Crystal	Symmetry	Case	Theory	Remark	Result	experimental value
Ba2SmSbO6	Fm-3m	-	the Hubbard-I limit (on PBEsol, with multiplets scaled to measurement)	-	f ion's valence in the Hubbard-I limit 3; energy to bring an electron from the filled bands into the f shell, in the Hubbard-I limit 4.5 eV	-
PbNi2Y2	Cmmm	(010) slab, NSP calculation	r²SCAN+rVV10	-	surface energy 1.31 J/m2	-
inverse Heusler CoFe2Ge	-	-	r²SCAN	-	largest atomic moment 2.84 μB; magnetisation 1.48 T; size of the spin polarisation at Fermi level 40 %; lead of parallel spins over the best other order 98 meV per magnetic atom	saturation moment per atom = 1.25 μB (polycrystal, 5 K, SQUID magnetometry at 5 T)
Si(NH)–Si dimer terminated by H2N (left) and H (right) at a strain of +1.5%	-	-	VASP (PBE, initial state)	-	N 1s shift 0.18 eV; Si 2p shift of the left atom 0.39 eV	-
Bi2PbPd4P	Imm2	-	r²SCAN	-	density 10.93 g/cm³; energy above competing phases 29 meV/atom; cohesive energy 3.72 eV/atom; states at Fermi level 0.38 per eV per atom	-
SiH2Cl(NMe2), 200 °C	-	-	our DFT code (PBE-D3)	-	saddle energy on oxide 0.01 eV; reaction energy on oxide -0.43 eV; log10 of the selectivity for oxide 1.82	-
IrNaS2	R-3m	interstitial H atom (H_{i})	the study of a defect (r²SCAN, against HSE06's band edges)	-	defect's formation energy in mid-gap, under the growth that favours it 2.01 eV; formation energy of interstitial H⁺ at the valence-band top 0.93 eV	-
SnZnAg2S4	I-4	-	HSE06	-	calculated least direct gap 1.64 eV	-
YTeO3F	P2_1/m	-	r²SCAN+rVV10	-	hole mass in the heaviest direction 19.7 mₑ; holes' distance to the next band at their edge 0.06 eV; electrons' least distance to the next band, among the states near their edge 1.55 eV; holes' least distance to the next band, among the states near their edge 0.00 eV; distance from the electrons' edge to the other spin's 0.00 eV; distance from the holes' edge to the other spin's 0.00 eV	-
LaBS3	Pna2_1	(100) slab	r²SCAN+rVV10	-	surface energy 0.53 J/m2	-
Pt3B2	R-3c	NSP calculation	r²SCAN+rVV10	-	density 16.56 g/cm³; cohesive energy 6.43 eV/atom; states at Fermi level 0.129 per eV per atom	-
CaThSi2	Pmmn	(001) surface	r²SCAN+rVV10	-	work function 2.20 eV	-
Nb3WC4	Pm-3m	-	r²SCAN	-	density 9.63 g/cm³; energy above competing phases 120 meV/atom; cohesive energy 7.62 eV/atom; states at Fermi level 0.38 per eV per atom	-
LaGeBr	R-3m	-	r²SCAN+rVV10	-	formation energy -1.48 eV/atom	-
GaAs:Cd (N_Cd = 10^18.2 cm⁻³, T_growth = 900 °C, anion share = 0)	-	-	VASP (PBEsol with hybrid band edges)	-	log10 of the holes per cm³ 18.09; log10 of the compensating charge per cm³ 14.18; supersaturation -0.0753 eV	-
HfCdTlF7	Cmcm	-	r²SCAN	-	volume 16.0 Å³/atom	-
Al5IrZr	P4/mmm	-	r²SCAN	-	formation energy -0.69 eV/atom	-
IrLaSi2	Cmcm	(110) slab	r²SCAN	-	work function 2.96 eV	-
PtRe47	P-62m	-	r²SCAN	-	volume 14.7 Å³/atom	-
NaCl-type ScC	-	-	PBE	-	net magnetic moment 0.00 μB/atom	-
ellisite (Tl3AsS3)	R3m	interstitial H	the study of a defect (r²SCAN, against HSE06's band edges)	-	defect's formation energy in mid-gap, under the growth that favours it 1.01 eV	-
Mg	P6_3/mmc	-	r²SCAN	-	volume 24.4 Å³/atom	-
LaRhSi	P213	(210) surface	PET-MAD, on structures that it relaxed and DFT didn't	on (210), with the saddle 0.58 eV below the gas	barrier to splitting gaseous N2 by a learned potential, which relaxed the structures 0.00 eV	-
Cd2GeO4	Pna2_1	-	r²SCAN+rVV10	-	net magnetic moment 0.00 μB/atom	-